In experiments on FeVO4 (Cmcm), the volume is 11.86 Å³/atom (diffraction). We ran r2SCAN+U on FeVO4 (P-421m) and found that its V/N is 10.0 Å³ per atom.
We ran DFT-r2SCAN on rock-salt LaO (Fm-3m) (no spin) and found that its formation enthalpy is -3.06 eV atom⁻¹.
When FeBSe3 (C2/m) is calculated with r2SCAN+rVV10, the formation enthalpy is -0.16 eV atom⁻¹.
We ran r2SCAN+rVV10 on AsSe (C2/m) and found that its magnetization M is 0.00 Bohr magnetons per atom.
When BaGa3SbO5 (Pm) is calculated with DFT-r2SCAN, the density is 5.38 g/cm^3, the energy relative to competing phases is 107 meV per atom, the cohesive energy E_c is 4.71 eV atom⁻¹ and the density of states at the Fermi energy is 0.03 per eV per atom.
When P2ON2F2 (Fdd2) is calculated with diffusion Monte Carlo on cohesion (with LDA's fixed nodes, against r2SCAN), the DMC correction to E_coh is 0.00 eV atom⁻¹.
When Au4S (P21/c) is calculated with r2SCAN+rVV10, the density is 14.80 g/cm^3, the energy relative to competing phases is 41 meV per atom, the cohesive energy E_c is 3.66 eV atom⁻¹ and the density of states at the Fermi energy is 0.26 per eV per atom.
When the (1 1 1) surface of AsSeS (C2/m) is calculated with r2SCAN+rVV10 (remark: perhaps lowered by a distortion), the specific surface energy is 0.15 J/m².